Compound & Symmetry & Case & Functional & Remark & Result & measured \\
\hline
Cu4MnTe4 & No. 121 & - & PBEsol & without LO-TO splitting & top optical phonon 215 cm⁻¹ & - \\
Ca3Fe2O6 & R-3c & - & PBEsol & - & net moment 0.5 μB per atom & - \\
V3Ta5 & P4/mmm & +2% biaxial strain in the (001) plane, other dimensions held & OFR2 & - & density of states within about 0.2 eV of the Fermi level 1.724 states/eV per atom & - \\
ordered Ge1.5Si1.5N4 & No. 146 & +0.75% biaxial strain in the (0001) plane & evGW0@r2SCAN & - & computed smallest direct gap 5.044 eV & - \\
C10H10Cl2HgN6O2 & No. 2 & at 4.5 GPa & r2SCAN+rVV10 & - & computed smallest direct gap 2.069 eV & - \\
CaTiF6 & No. 225 & +1% biaxial strain in the (001) plane & HSE06 & - & volume 18 Å³ per atom & unstrained CaTiF6 (R-3m): volume = 16.99 Å³/atom (diffraction) \\
Al2SSe2 & No. 71 & - & TASK & - & computed band gap 1.3 eV & - \\
Hf5In3 & Cmmm & - & rVV10 & doubtful: it includes the strain energy of another functional's geometry & energy of formation -0.1 eV per atom & - \\
Ca6AlSnO2 & No. 225 & -1.5% biaxial strain in the (001) plane & vdW-DF & - & density of states within about 0.2 eV of the Fermi level 0.557 states/eV per atom & - \\
Pt2NiAgCo8 & P2/m & -1% uniaxial strain along [010] & r2SCAN & - & net moment 1.4 μB per atom & - \\
Ti2Pt3S3Se7 & No. 156 & at 3 GPa & r2SCAN+D3(BJ) & - & volume 19 Å³ per atom & - \\
KNbS2 & P-6m2 & - & vdW-DF-C09 & - & energy of formation -1.6 eV per atom & - \\
YCuNiGe2 & No. 119 & - & MACE-MPA-0 (machine-learned potential) & - & shear modulus (Hill average) 48.30 GPa; Young's modulus (Hill average) 126.1 GPa; elastic constant C11 181.1 GPa; elastic constant C12 55.97 GPa; elastic constant C13 83.42 GPa; elastic constant C33 161.9 GPa & - \\
ordered TiSi1.25Ge0.75 & No. 8 & - & optB88-vdW & doubtful: it includes the strain energy of another functional's geometry & energy of formation -0.4 eV per atom & - \\
Cu6Sn & No. 166 & - & r2SCAN+D3(BJ) & - & density of states within about 0.2 eV of the Fermi level 0.280 states/eV per atom & - \\
MgAg2GeS4 & No. 121 & - & PBEsol & - & hole mass (harmonic mean over directions) 0.369 m_e & - \\
RuAlC & P21/m & - & PBEsol+DMFT & - & computed band gap 0.0 eV & - \\
Ru3Ni2Al5 & No. 10 & - & PBEsol & - & volume 13 Å³ per atom & - \\
KFe2S2 & No. 139 & - & MS-PBEl & - & computed band gap 0.0 eV & - \\
CaCuBi & No. 129 & - & WC & - & density of states within about 0.2 eV of the Fermi level 0.148 states/eV per atom & - \\
RuNi2Al3 & P-3m1 & - & r2SCAN+rVV10 & - & energy of formation -0.7 eV per atom & - \\
Cd2Zn2Se3Te & C2 & - & vdW-DF-C09 & doubtful: it includes the strain energy of another functional's geometry & energy of formation -0.5 eV per atom & - \\
Mn2NbTe4 & No. 12 & - & PBEsol & - & net moment 1.0 μB per atom & - \\
Pb6SSeTe4 & No. 8 & - & r2SCAN & doubtful & hole mass (harmonic mean over directions) 0.191 m_e & - \\
Pt4CoAl5 & No. 123 & - & v2-sregTM & - & density of states within about 0.2 eV of the Fermi level 0.338 states/eV per atom; spin polarisation near the Fermi level 7.07 %; largest spin moment on one atom 0.873 μB & - \\
MnAl4 & No. 87 & - & WC & - & net moment 0.3 μB per atom & - \\
D019 Ni3Sn & - & - & PBEsol & - & energy of formation -0.2 eV per atom & formation enthalpy = -93.8 kJ/mol (LT, 298 K) \\
V2MoGe6 & No. 21 & - & PET-OMAD-S (machine-learned potential) & - & lowest optical phonon at the zone centre (negative if imaginary) 122.7 cm⁻¹ & - \\
BeSiP2 & No. 38 & - & PET-OMat-S (machine-learned potential) & - & lowest optical phonon at the zone centre (negative if imaginary) 122.8 cm⁻¹ & - \\
γ-MnS & - & at 1.5 GPa & WC & not the ground state & density of states within about 0.2 eV of the Fermi level 0.612 states/eV per atom; mean Fermi velocity 2.104 10⁵ m/s; spin polarisation near the Fermi level -42.18 % & - \\
Ga7AlTeSe7 & P3m1 & +0.5% uniaxial strain along [1-100] & LDA & - & computed smallest direct gap 0.507 eV & - \\
InTaO4 & No. 63 & -2.4% biaxial strain in the (001) plane & TPSS & - & volume 15 Å³ per atom & unstrained InTaO4 (P2/c): volume = 11.98 Å³/atom (diffraction) \\